First-principles data

TlMnOSe (space group P4/nmm)
functional: r2SCAN+rVV10
calculated band gap E_g: 0.00 eV

HgZn3S3Te (space group R3m)
functional: hybrid DFT (HSE06)
calculated band gap E_g: 0.00 eV

CuAl2-type AgIn2, +0.75% uniaxial strain along [001]
functional: hybrid DFT (HSE06)
calculated band gap E_g: 0.00 eV
experiment: unstrained AgIn2 (C16, I4/mcm): band gap = 0 eV (a metal, no gap)

potassium aluminum selenide (KAlSe2) (space group I4/mcm), +2.4% biaxial strain in the (001) plane, other dimensions held
functional: revTPSS
calculated band gap E_g: 3.11 eV

Ti-Pd-Ni-Al compound Ti2PdNi3Al2 (space group P3m1)
functional: r2SCAN-L
calculated band gap E_g: 0.00 eV

Zr-Pd-In-Bi compound Zr2Pd2InBi (space group I-42d)
functional: hybrid DFT (HSE06)
calculated band gap E_g: 0.59 eV

manganese molybdenum nitride (Mn2MoN) (space group R3m)
functional: DFT (r2SCAN)
calculated band gap E_g: 0.00 eV

C12H8AgN5Te3 (space group C2)
functional: HSE06+D3(BJ)
calculated band gap E_g: 1.07 eV

Rh-Pt-In-Sn compound Rh2Pt4In7Sn (space group Pm), +1.6% uniaxial strain along [100]
functional: AM05
calculated band gap E_g: 0.00 eV

radium magnesium bismuth hydride (RaMgBiH) (space group P3m1)
functional: DD-RSH-CAM
calculated band gap E_g: 1.92 eV

magnesium zinc oxide (MgZn2O3) (space group I-4m2), -1% biaxial strain in the (110) plane
functional: HSE06@PBE
calculated band gap E_g: 3.24 eV
experiment: MgZn2O3 (alloy, P63mc): band gap = 3.99 eV (film, optical transmission)

magnesium cadmium zinc telluride (MgCd2Zn3Te6) (space group Cm)
functional: GW (G0W0 from r2SCAN)
calculated band gap E_g: 2.08 eV

strontium lutetium indium telluride (Sr2LuInTe4) (space group P2/m), at 3 GPa
functional: hybrid DFT (HSE06)
calculated band gap E_g: 0.00 eV

Ti-Co-Ag compound TiCoAg (space group I4mm), at 7.5 GPa
functional: hybrid DFT (HSE06)
calculated band gap E_g: 0.00 eV

C14H24Pb2 (space group C2/m)
functional: HSE06+D3
calculated band gap E_g: 5.48 eV

thallium oxide (Tl2O), 2D form
functional: PBEsol+SOC
calculated band gap E_g: 0.82 eV

molybdenum niobium cobalt silicide (MoNbCo2Si4) (space group P-4m2)
functional: hybrid DFT (HSE06)
calculated band gap E_g: 0.00 eV

C3H12GaN (space group R3m), at 2 GPa
functional: rev-vdW-DF2
calculated band gap E_g: 5.34 eV

Li-La-Pd compound LiLaPd (space group P-62m), on the lattice of MgLaPd
functional: optPBE-vdW
calculated band gap E_g: 0.00 eV

Cl10H6Pb4Si4 (space group P-1), -3.6% uniaxial strain along [100], other dimensions held
functional: rVV10
calculated band gap E_g: 1.79 eV

O1-NiO2 (space group P-3m1), +3.38% shear strain between [11-20] and [1-100]
functional: DD-r2SCANH
remark: doubtful: the step to a band edge, which was taken from another method's bands, may not hold here
calculated band gap E_g: 2.10 eV

B5N4Sb (space group Imm2)
functional: hybrid DFT (HSE06)
calculated band gap E_g: 0.00 eV

C7H11NO4 (space group P21), at 2 GPa
functional: r2SCAN+rVV10
calculated band gap E_g: 4.92 eV

SrCuCrS3 (space group Cmcm), spins 120° spiral
functional: hybrid DFT (HSE06)
calculated band gap E_g: 1.16 eV

Ru-Pt-Pd-Ni compound Ru3Pt2PdNi6 (space group Pmm2), on the lattice of Fe3Pt2PdNi6
functional: hybrid DFT (HSE06)
calculated band gap E_g: 0.00 eV

SeTe4Zn5 (space group Cm), +1% uniaxial strain along [001]
functional: hybrid DFT (HSE06)
calculated band gap E_g: 2.06 eV

Ti2V4MoWGe4 (space group Cm), on the lattice of Ti2V4MoWSi4
functional: HISS+SOC
calculated band gap E_g: 0.00 eV

CsBaBi (space group P4/nmm), at 3 GPa
functional: SG4
calculated band gap E_g: 0.62 eV

barium molybdenum oxide (BaMoO4) (space group I41/amd)
functional: r2SCAN-L
calculated band gap E_g: 3.94 eV
experiment: BaMoO4 (scheelite, I41/a): optical gap = 4.3 eV (powder, solid-state synthesis at 900 C, crystallite size 154 nm, UV-Vis absorption)

lead niobium oxide (Pb4Nb2O9) (space group P63/m), on the lattice of Ba4Nb2O9
functional: LC-ωPBE
calculated band gap E_g: 8.51 eV

AlIn5P5Sb (space group Pmm2), +2% uniaxial strain along [100], other dimensions held
functional: hybrid DFT (HSE06)
calculated band gap E_g: 0.78 eV

BeCd4STe4 (space group R3m)
functional: HISS
calculated band gap E_g: 1.66 eV